Calculated properties

Task: estimate the DFT (PBE) result for GeSn₅N₈ (Pm, No. 6) (remark: doubtful: the gap is so narrow that the bands may be crossed or inverted).
Answer: theoretical E_g 0.14 eV

Q: What does PBE0@PBE give for Ge₃SiO₈ (Immm, No. 71) (uniaxially strained by -1.2% along [100])?
A: The theoretical E_g is 4.65 eV.

Q: What does HSE06@PBE give for K₂Li₂OI₂ (I4/mmm, No. 139)?
A: The theoretical E_g is 4.30 eV.

Q: What does PBE+rVV10L give for CuNiSn₂ (P-3m1, No. 164)?
A: The theoretical E_g is 0.00 eV.

Task: estimate the DFT (PBE) result for PbTiNAs (P3m1, No. 156).
Answer: theoretical E_g 0.00 eV

Q: What does WC give for TiCu (P4/nmm) (-4.5% biaxial strain in the (001) plane, other dimensions held)?
A: The theoretical E_g is 0.00 eV.

Task: estimate the DFT (PBE) result for Cs2FBr (R-3m).
Answer: theoretical E_g 4.32 eV

Q: What does DFT (PBEsol) give for Mg₄HfSiO₈ (C2/m, No. 12) (under 16 GPa)?
A: The theoretical E_g is 3.61 eV.

Q: What does RPBE give for ZrMoS₄ (P-6m2, No. 187)?
A: The theoretical E_g is 0.00 eV.

Q: What does GLLB-SC give for a two-dimensional crystal of Sb₂SeTe₂ (both in-plane lattice constants changed by -1%)?
A: The theoretical E_g is 1.47 eV.

Q: What does GW (G0W0 from PBE) give for SnSi₄C₅ (P3m1, No. 156) (-1.2% isotropic strain within the (0001) plane)?
A: The theoretical E_g is 1.20 eV.

Q: What does HSE06@PBE give for Li₂TaNbO₆ (C2/m, No. 12) (uniaxially strained by +2.4% along [100])?
A: The theoretical E_g is 5.73 eV.

Q: What does PBE+D3 give for a sheet of ZnO (+0.75% biaxial strain in its plane)?
A: The theoretical E_g is 0.82 eV.

Q: What does RPBE give for Cu3Au-type HfRh₃ (under 8 GPa)?
A: The theoretical E_g is 0.00 eV.
Experimentally, HfRh3 (Cu3Au type, Pm-3m) at ambient pressure has a band gap of 0 eV (a metal, no gap).

Q: What does PBE0@PBE give for PbCl2 (Fm-3m)?
A: The theoretical E_g is 5.03 eV.
Experiment gives PbCl2 (orthorhombic, Pnma) a band gap of 4.88 eV (298 K).

Q: What does DFT (PBEsol) give for NaLiMg₂F₆ (Amm2, No. 38) ((100) plane strained biaxially by +2%, remaining dimensions unchanged)?
A: The theoretical E_g is 6.63 eV.

Q: What does GW (G0W0 from PBEsol) give for boron nitride (P-6m2, No. 187) (+2.25% shear deformation between [1-100] and [0001])?
A: The theoretical E_g is 5.92 eV.
As measured, unstrained BN (P-6m2) has an optical gap of 6.04 eV (deep-UV cryogenic micro-photoluminescence of the exciton).

Task: estimate the DFT (PBEsol) result for TiMo (Cmmm, No. 65) (+3.38% shear deformation between [100] and [010]).
Answer: theoretical E_g 0.00 eV

Q: What does rSCAN give for Hg₂SSe (R3m, No. 160) (in the unit cell of Cd₂SSe)?
A: The theoretical E_g is 0.00 eV.

Q: What does DFT (PBEsol) give for Si₄GeCSn₂ (Cm, No. 8) ((001) plane strained biaxially by +1.5%, remaining dimensions unchanged)?
A: The theoretical E_g is 0.00 eV.

Q: What does r2SCAN meta-GGA give for K₅AgSe₃ (P-62m, No. 189) (-0.75% isotropic strain within the (0001) plane)?
A: The theoretical E_g is 1.45 eV.

Task: estimate the LDA (VWN) result for Ru₅Si₃ (Pbam, No. 55).
Answer: theoretical E_g 0.00 eV

Task: estimate the HSE06@PBE result for Mg₃SSe₂ (I-4m2, No. 119).
Answer: theoretical E_g 3.61 eV

Task: estimate the HSE06@PBE result for MgCdGa₂Al₂O₈ (Imm2, No. 44).
Answer: theoretical E_g 4.48 eV

Task: estimate the HSE06@PBE result for a two-dimensional crystal of germanium selenide.
Answer: theoretical E_g 1.26 eV

Task: estimate the DFT (PBE) result for TiPt (Pmma) (on the lattice of TiAu).
Answer: theoretical E_g 0.00 eV

Q: What does RPBE give for CoZnTe2 (P-3m1)?
A: The theoretical E_g is 0.00 eV.

Task: estimate the HSE06 hybrid DFT result for In₃SbTe₆ (R3m, No. 160).
Answer: theoretical E_g 0.00 eV

Task: estimate the DFT-LDA result for In₂PBr (R3m, No. 160).
Answer: theoretical E_g 1.09 eV

Q: What does DFT-LDA give for LaPd₂As₂ (P4/mmm, No. 123)?
A: The theoretical E_g is 0.00 eV.
Measurements on LaPd2As2 (collapsed 122 structure) find a band gap of 0 eV (a metal, no gap).

Q: What does r2SCAN meta-GGA give for cubic perovskite calcium stannate (Pm-3m, No. 221)?
A: The theoretical E_g is 2.13 eV.
Experiment gives CaSnO3 (orthorhombic perovskite) a band gap of 4.4 eV.

Q: What does HSEsol give for cadmium silicon phosphide (P-4m2, No. 115) (under 2 GPa)?
A: The theoretical E_g is 1.14 eV.
When CdSiP2 (I-42d) at ambient pressure is measured, the band gap is 2.2 eV.